{"formula": "Zn₂MgS₂Te", "sg": "P3m1, No. 156", "case": "using the CdZn₂S₂Te cell parameters", "xc": "r²SCAN", "harmonic average of the effective mass of holes over crystal directions [m0]": 0.317}
{"formula": "ordered GeS₀.₅Te₀.₅", "sg": "R3m, No. 160", "case": "+0.5% biaxial strain parallel to (0001)", "xc": "GLLB-SC", "electron effective mass [m0]": 0.32}
{"formula": "zinc-blende indium monophosphide", "sg": "F4̄3m, No. 216", "xc": "GGA-PBEsol", "cell parameter a [Å]": 5.879, "mass per unit volume [g/cm³]": 4.765, "mean nearest-neighbor separation [Å]": 2.546, "mean In–neighbor distance (4 nearest neighbors) [Å]": 2.546, "experiment": "a = 5.847 Å (B3), density 4.81 g/cm³ (cubic, 300 K)"}
{"formula": "antifluorite dilithium selenide", "xc": "GGA-PBEsol", "atomic volume [Å³/atom]": 17.4, "experiment": "volume 18.05 Å³/atom (diffraction)"}
{"formula": "Ga₂BP₃", "sg": "P3m1, No. 156", "xc": "GGA-PBEsol", "harmonic average of the effective mass of holes over crystal directions [m0]": 0.240, "isotropic shear modulus μ (Hill approximation) [GPa]": 65.28, "aggregate Young's modulus Y (VRH) [GPa]": 160.9, "C11 [GPa]": 183.1, "C12 [GPa]": 54.28}
{"formula": "HgZn₂SeTe₂", "sg": "I4̄m2, No. 119", "xc": "GGA-PBEsol", "remark": "without LO-TO splitting", "highest Γ-point phonon frequency [cm^-1]": 191}
{"formula": "VTaNbC₂", "sg": "R3m, No. 160", "xc": "r²SCAN", "ΔHf [eV atom⁻¹]": -0.64}
{"formula": "zinc-blende CdSe", "sg": "F-43m", "xc": "vdW-DF2", "atomic volume [Å³/atom]": 32.3, "experiment": "CdSe (P63mc): volume 28.05 Å³/atom (diffraction)"}
{"formula": "Ca₂PI", "sg": "R3̄m, No. 166", "xc": "BLYP+D3(BJ)", "atomic volume [Å³/atom]": 28.1, "experiment": "volume 29.75 Å³/atom (diffraction)"}
{"formula": "SnGeSi₄", "sg": "I4̄m2, No. 119", "case": "+4.5% biaxial strain parallel to (001)", "xc": "GGA-PBEsol", "εzz (z normal to the (001) plane) [%]": -3.857}
{"formula": "ordered Ga₀.₅Al₀.₅As", "sg": "R3̄m, No. 166", "xc": "GGA-PBEsol", "C13 [GPa]": 74.13, "C33 [GPa]": 102.0, "C44 [GPa]": 38.66, "Poisson's ratio (Voigt–Reuss–Hill average)": 0.387, "longitudinal sound speed in the polycrystalline material [km s⁻¹]": 4.481, "polycrystalline shear wave velocity [km s⁻¹]": 1.925}
{"formula": "B1 sodium fluoride", "case": "at p = 3 GPa", "xc": "GGA-PBEsol", "cell parameter a [Å]": 4.552, "mass per unit volume [g/cm³]": 2.956, "mean nearest-neighbor separation [Å]": 2.276, "shortest Na nearest-neighbour distance [Å]": 2.276, "maximum distance from Na to its first-shell neighbors [Å]": 2.276, "volumetric strain [%]": -5.102, "experiment": "NaF (Fm-3m) at ambient pressure: density 2.808 g/cm³ (single crystal, 260 K); NaF (rock salt, Fm-3m) at ambient pressure: a = 4.64 Å"}